Calculations on MgCdZnTe3 (space group R3m) with HSEsol yield a mean atomic volume of 31.6 Å^3/atom. Calculations on CaAg3B (space group #187) with r²SCAN+SOC yield a mean atomic volume of 18.4 Å^3/atom. With MACE-MPA-0 (machine-learned potential), we obtain for Cd9Li (space group #123) a mean atomic volume of 21.7 Å^3/atom. Calculations on LaBi4AgS8 (space group R3m) with PET-OMat-S (machine-learned potential) yield a mean atomic volume of 29.5 Å^3/atom. Calculations on Zr3Ti3Sn2P (space group P-62m) with r²SCAN+SOC yield a mean atomic volume of 19.3 Å^3/atom. Calculations on ScNi5 (space group #216) (ε_biax = +1.6% in the (111) plane) with LDA yield a mean atomic volume of 11.8 Å^3/atom. Experimentally, unstrained ScNi5 (P6/mmm) has a volume of 12.34 Å³/atom (diffraction). Calculations on D022 vanadium trialuminide (space group #139) (uniaxially strained by +0.8% along [100]) with MACE-MPA-0 (machine-learned potential) yield a mean atomic volume of 14.3 Å^3/atom. With rVV10, we obtain for PdSe2Br2Cl4 (space group #2) (2 GPa) a mean atomic volume of 25.4 Å^3/atom. With GGA-PBEsol, we obtain for CaSnS2 (space group #123) a mean atomic volume of 23.1 Å^3/atom. Calculations on BaMgO2 (space group Cmcm) with PET-OMAD-S (machine-learned potential) yield a mean atomic volume of 15.6 Å^3/atom. Calculations on Mo7Ag (space group #123) with r²SCAN yield a mean atomic volume of 15.8 Å^3/atom. With SevenNet-0+D3(BJ) (machine-learned potential), we obtain for YIn5O9 (space group #8) a mean atomic volume of 12.8 Å^3/atom.